DFT results

[PBE] monoclinic PdPtGeSi (#6): cell volume per atom = 16 Å3/atom
[PBE+D3(BJ)] monoclinic RbAlPBr (#9): cell volume per atom = 31 Å3/atom
[r2SCAN] trigonal Ga2NAs (#156), (0001) biaxial strain, ε = +1.2%: unit-cell parameter a = 3.644 Å, lattice parameter c = 11.83 Å, ρ_calc = 5.576 g/cm3, average nearest-neighbour interatomic distance = 2.121 Å, shortest As nearest-neighbour distance = 2.335 Å, distance from As to its farthest first-shell neighbor = 2.468 Å
[PET-MAD-S 1.6 (machine-learned potential)] WMoN2 (P-6m2), -1% biaxial strain in the (0001) plane (remark: without LO-TO splitting): maximum zone-center phonon frequency (no LO-TO splitting) = 481 cm⁻¹
[PBEsol] cubic CsAlO2 (caesium aluminate) (#227), (001) biaxial strain, ε = +2%: ρ_calc = 4.694 g/cm3, average nearest-neighbour interatomic distance = 2.153 Å, shortest Al nearest-neighbour distance = 1.767 Å, distance from Al to its farthest first-shell neighbor = 1.767 Å, strain along the (001) plane normal = -2.520 %
[PBEsol] orthorhombic CaMgAsI (#25) (remark: doubtful): hole conductivity effective mass (directional harmonic mean) = 1.867 m_0
[PBE] cubic Co2MnTi (#225), cell parameters taken from Co2MnGa: electronic DOS in a window of about ±0.2 eV centered on the Fermi energy = 0.471 states/eV per atom, mean Fermi velocity ⟨vF⟩ = 2.963 10⁵ m/s, spin polarization around the Fermi energy = 49.01 %, max. atomic spin moment ms = 2.986 Bohr magnetons
[LDA] trigonal GaScBN3 (#156), cell parameters taken from GaAlBN3 (remark: doubtful): hole conductivity effective mass (directional harmonic mean) = 1.082 m_0
[PBEsol] ScZnInO4 (R3m), +1% biaxial strain in the (0001) plane: strain along the (0001) plane normal = -0.873 %
[rSCAN] orthorhombic Sn2SiGe3 (#44), (001) biaxial strain, ε = -1%: theoretical band gap = 0.0 eV
[PBE] tetragonal ordered Ge0.25Si0.75 (#115): stiffness matrix element C33 = 141.5 GPa, stiffness matrix element C44 = 71.86 GPa, ν_VRH = 0.201, estimated Vickers hardness (empirical correlation) = 9.089 GPa, longitudinal wave speed cL in a polycrystal = 7.238 km s⁻¹, vt (polycrystal) = 4.426 km s⁻¹
[LDA] rhombohedral ZrSi4C3Ge2 (#160), at 9 GPa (remark: doubtful: the cells may differ in a second way, such as a distortion that only some of them made, so their differences needn't come from the stated change): cell volume per atom = 13 Å3/atom
[PBEsol] PbSiS3 (R3c), -1% uniaxial strain along [0001]: mean transverse normal strain = 0.215 %
[PBE] hexagonal ordered InGa0.5Al0.5S3 (#187), at 2 GPa: electron band mass = 0.12 m_0
[LDA] tetragonal ScTaO4 (scandium orthotantalate) (#115): wavenumber of the lowest-lying optical phonon at the Brillouin zone centre (negative if imaginary) = -113.7 cm⁻¹, ε∞ (isotropic average) = 6.177, n∞ (orientational average) = 2.485, birefringence (ne − no) = -0.273
[PBEsol] rhombohedral ordered Sc0.5In0.5N (#166), (0001) biaxial strain, ε = +1.6% (remark: without LO-TO splitting): maximum zone-center phonon frequency (no LO-TO splitting) = 562 cm⁻¹
[PBEsol] orthorhombic WZr2TaSi4 (#47): electronic DOS in a window of about ±0.2 eV centered on the Fermi energy = 0.571 states/eV per atom
[PBE] tetragonal ordered BaZr0.5Ti0.5O3 (#123), (001) biaxial strain, ε = +0.75%: unit-cell parameter a = 5.861 Å, lattice parameter c = 4.131 Å, ρ_calc = 5.965 g/cm3, average nearest-neighbour interatomic distance = 2.209 Å, shortest Ba nearest-neighbour distance = 2.926 Å, distance from Ba to its farthest first-shell neighbor = 2.930 Å
[PBEsol] orthorhombic W2AgPt (#25): electronic DOS in a window of about ±0.2 eV centered on the Fermi energy = 0.514 states/eV per atom, mean Fermi velocity ⟨vF⟩ = 4.170 10⁵ m/s
[PBE] zinc-blende tantalum(IV) carbide, at 3 GPa: electronic DOS in a window of about ±0.2 eV centered on the Fermi energy = 0.349 states/eV per atom, mean Fermi velocity ⟨vF⟩ = 7.092 10⁵ m/s
[LAK] orthorhombic molybdenum monoboride: electronic DOS in a window of about ±0.2 eV centered on the Fermi energy = 0.413 states/eV per atom, mean Fermi velocity ⟨vF⟩ = 6.190 10⁵ m/s
[LDA] hexagonal RbVCl3 (#194), (0001) biaxial strain, ε = +2.25% (remark: without LO-TO splitting): maximum zone-center phonon frequency (no LO-TO splitting) = 341 cm⁻¹
[PBE] Cd4SSe2Te (P3m1), -0.75% biaxial strain in the (0001) plane: theoretical band gap = 0.0 eV
[r2SCAN] orthorhombic NbMoS4 (#51), at 2 GPa (remark: doubtful): electronic DOS in a window of about ±0.4 eV centered on the Fermi energy = 0.431 states/eV per atom
[PET-OMat-S (machine-learned potential)] monoclinic PdP2 (palladium diphosphide) (#15) (remark: without LO-TO splitting): maximum zone-center phonon frequency (no LO-TO splitting) = 443 cm⁻¹
[PBEsol] monoclinic SnSi5C6 (#6), (001) biaxial strain, ε = +1.5%: electron band mass = 0.30 m_0
[r2SCAN] Cd4SeS3 (P-43m): static εr = 9
[PBEsol] RbBaI3 (Pnma), on the lattice of RbPbI3: electron band mass = 0.73 m_0
[revTPSS] orthorhombic Ru3Co (#44): electronic DOS in a window of about ±0.2 eV centered on the Fermi energy = 0.989 states/eV per atom, mean Fermi velocity ⟨vF⟩ = 4.097 10⁵ m/s, spin polarization around the Fermi energy = 1.76 %, max. atomic spin moment ms = 0.752 Bohr magnetons
[PBE+U] orthorhombic Li2GeMn3O8 (#36): max. atomic spin moment ms = 3.830 Bohr magnetons
[r2SCAN] ScAuGe (P63mc): unit-cell parameter a = 4.325 Å, lattice parameter c = 6.916 Å, ρ_calc = 9.324 g/cm3, average nearest-neighbour interatomic distance = 2.677 Å; vs expt.: a = 4.308 Å (Guinier powder X-ray diffraction)
[PBEsol] Zn3SeTe2 (I-4m2) (remark: without LO-TO splitting): maximum zone-center phonon frequency (no LO-TO splitting) = 206 cm⁻¹